Simulation summary

GW (G0W0 from r²SCAN) run on SrAg₂GeS₄ (I222) finished: calculated band gap = 1.74 eV; vs lab value: SrAg2GeS4 (tetragonal Ag2BaGeS4 type, I-42m): band gap 1.73 eV (powder, diffuse reflectance)
GW (G0W0 from r²SCAN) run on PtSnSe (Pca21) finished: calculated band gap = 0.57 eV
HSE06 hybrid DFT run on SrPtIO₆ (P312) finished: calculated band gap = 1.33 eV
G0W0 from HSE06 run on CsCuZrS₃ (Cmcm), using the r²SCAN-relaxed structure finished: calculated band gap = 1.91 eV; vs lab value: band gap 1.42 eV (diffuse reflectance)
r2SCAN meta-GGA run on Pu₂(CN₂)N₂ (P3̄m1) finished: calculated band gap = 0.40 eV
GW (G0W0 from r²SCAN) run on AgCuS (Pnma) finished: calculated band gap = 1.05 eV; vs lab value: AgCuS (room-temperature orthorhombic (beta), Cmc21): band gap 1.25 eV (powder, 300 K, diffuse reflectance)
GW (G0W0 from r²SCAN) run on Cd₂OS (Cm) finished: calculated band gap = 1.38 eV
HSE06 hybrid DFT run on Sr₂InSnO₆ (P2₁/c) finished: calculated band gap = 0.23 eV
GW (G0W0 from r²SCAN) run on Cu₂GaAlTe₄ (I4̄2m) finished: calculated band gap = 1.23 eV; vs lab value: Cu2GaAlTe4 (alloy, I-42d): band gap 1.45 eV (nanostructure)
r2SCAN meta-GGA run on zircon-type ytterbium orthovanadate finished: calculated band gap = 0.91 eV; vs lab value: optical gap 3.79 eV (at an unstated temperature, by optical absorption, on a single crystal)
GW (G0W0 from r²SCAN) run on PbB2O3F2 (P31m) finished: calculated band gap = 8.22 eV
HSE06 hybrid DFT run on CoVTe₂ (Cmce) finished: calculated band gap = 0.34 eV